Crystal, Symmetry, Case, Method, Remark, Result, lab value
InAlSb2, P-4m2, -, GGA-PBEsol, -, calculated band gap 0.49 eV, -
TlNaI₂, P4/mmm, same cell size and shape as TlInI₂, LDA, -, wavenumber of the lowest-lying optical phonon at the Brillouin zone centre (negative if imaginary) 20.93 cm^-1, -
SnPbSSe, -, "free-standing 2D crystal, -0.75% equibiaxial in-plane strain", LDA, doubtful, electron affinity 3.64 eV, -
SiI₃, C2/m, same cell size and shape as SiBr₃, SevenNet-l3i5+D3(BJ) (machine-learned potential), -, wavenumber of the lowest-lying optical phonon at the Brillouin zone centre (negative if imaginary) 27.00 cm^-1, -
wurtzite LiCl, -, -, GGA-PBE, -, crystal density 1.672 g/cm^3; average nearest-neighbor distance ⟨dNN⟩ 2.390 Å; a-axis lattice constant 3.933 Å; c 6.285 Å; d_min(Li–any atom) 2.390 Å, "LiCl (P63mc): a = 3.852, c = 6.118 Å (film, 223 K, powder X-ray diffraction); LiCl (rock salt, Fm-3m): density 2.068 g/cm³ (295 K, X-ray density)"
B₆N₅P, Cm, -, GFN1-xTB (tight binding), -, transverse elastic wave velocity in the polycrystal 9.024 km/s; ΘD (elastic) 1554 K, -
ordered AlTe₀.₅S₀.₅, Fmmm, pressurized to 3 GPa, PET-OMAD-S (machine-learned potential), -, atomic volume 21.5 Å3/atom, -
HfVMo2, P2/m, -, RPBE, -, calculated band gap 0.00 eV, -
TaTiSi₂, Cmmm, -, PET-OMAD-S (machine-learned potential), -, wavenumber of the lowest-lying optical phonon at the Brillouin zone centre (negative if imaginary) -58.59 cm^-1, -
Pb₂LaNbO₆, C2/m, under biaxial strain of +0.5% in the (010) plane, GGA-PBE, -, strain energy 0.275 meV per atom; mean in-plane stress (negative in compression) 0.776 GPa, -
MoTe₂, -, "free-standing 2D crystal, -1% equibiaxial in-plane strain", Stillinger-Weber (force field), -, wavenumber of the lowest-lying optical phonon at the Brillouin zone centre (negative if imaginary) 116.7 cm^-1, -
RuPtNi2Ge4, Pm, -, GGA-PBEsol, -, density of states N(E) averaged over approximately EF ± 0.2 eV 0.350 states/eV per atom, -
CoNi2Si, Fm-3m, -, SevenNet-l3i5 (machine-learned potential), without LO-TO splitting, highest Γ-point phonon frequency 230 cm^-1, -
Pb₂InNbO₆, P4/mmm, -, GGA-PBE, -, ΔEf -1.73 eV per atom, -
CdS, P6₃/mmc, pressurized to 3 GPa, GW (G₀W₀@PBE), -, calculated band gap 1.35 eV, CdS (P63mc) at ambient pressure: band gap 2.42 eV (bulk)
MgGeN₂, R3m, -, GGA-PBEsol, -, calculated min. direct gap 0.201 eV, "MgGeN2 (Pna21): band gap 4.28 eV (film, optical transmittance)"
ZrSi₅C₅Sn, Cm, -, GGA-PBEsol, -, density of states N(E) averaged over approximately EF ± 0.4 eV 0.228 states/eV per atom, -
ordered In₀.₅Ga₀.₅Sb₀.₅As₀.₅, P3m1, -, LDA, -, atomic volume 27.6 Å3/atom, -
cubic perovskite PbSnO₃, Pm3̄m, pressurized to 5 GPa, r²SCAN, -, atomic volume 13.2 Å3/atom, PbSnO3 (Fd-3m) at ambient pressure: volume 15.39 Å³/atom (diffraction)
Co₃Pt, Pm3̄m, pressurized to 15 GPa, SevenNet-l3i5 (machine-learned potential), without LO-TO splitting, highest Γ-point phonon frequency 259 cm^-1, -
w-BN, -, under biaxial strain of +1.5% in the (0001) plane, PET-OMAD-S (machine-learned potential), -, strain energy 8.268 meV per atom; mean in-plane stress (negative in compression) 14.48 GPa, -
TiCoNi2Ge4, Pm, -, GGA-PBEsol, -, ΔEf -0.29 eV per atom, -
GaN, -, pressurized to 10 GPa, GFN1-xTB (tight binding), without LO-TO splitting, highest Γ-point phonon frequency 525 cm^-1, "GaN (P63mc) at ambient pressure: highest zone-centre phonon 692 cm⁻¹ (300 K, inelastic x-ray scattering)"
NaLaHf₂O₆, I4̄2m, under biaxial strain of -1% in the (110) plane, GGA-PBE, -, atomic volume 13.3 Å3/atom, -